Computed values

* rock salt ScSb in Fm-3m, no. 225: r²SCAN volume 25 Å³/atom; vs lab value: volume 24.87 Å³/atom (diffraction)
* zinc blende BP, pressurized to 4 GPa: GFN1-xTB (tight binding) volume 12 Å³/atom; vs lab value: BP (F-43m) at ambient pressure: volume 11.68 Å³/atom (diffraction)
* L12 YIn$_{3}$, (001) plane strained biaxially by +1.5%: DFT-LDA volume 23 Å³/atom; vs lab value: unstrained YIn3 (Pm-3m): volume 24.33 Å³/atom (diffraction)
* L12 ScAl$_{3}$: GGA-PBEsol volume 17 Å³/atom